Calculations on CaCoMnP$_2$ [I-4m2, No. 119] with PBEsol yield a lowest zone-center optical phonon frequency (negative if imaginary) of 200.3 cm-1.

Calculations on Ca$_3$O$_8$Zn$_5$ [P3m1, No. 156] with PET-MAD-S 1.6 (machine-learned potential) yield an atomic volume of 13.8 Å3/atom.

With PBEsol, we obtain for TiO2(B) [C2/m] (+1% uniaxial strain along [010]) an atomic volume of 11.9 Å3/atom. When unstrained TiO2 (P42/mnm) is measured, the volume is 10.39 Å³/atom (300 K, diffraction).

With PBEsol, we obtain for AlB2-type HfB2 [P6/mmm] (-1% uniaxial strain along [1-100]) (remark: without LO-TO splitting) a maximum zone-center phonon frequency (no LO-TO splitting) of 851 cm-1.

With LDA, we obtain for CaCd$_2$Sn$_2$Sr [P3m1, No. 156] (remark: doubtful: it includes the strain energy of another functional's geometry) an enthalpy of formation of -0.60 eV per atom.

Calculations on ordered SnSe$_{0.75}$Te$_{0.25}$ [R-3m, No. 166] (+1.5% biaxial strain in the (0001) plane) with optB88-vdW (remark: without LO-TO splitting) yield a maximum zone-center phonon frequency (no LO-TO splitting) of 144 cm-1.

Calculations on CdAl2GeSbAs3 [Cm] with r²SCAN0 yield a theoretical band-gap energy of 2.14 eV.

With HSE03, we obtain for As$_5$BGa$_3$In [R3m, No. 160] an average DOS within approximately ±0.2 eV of the Fermi level of 0.024 states/eV per atom.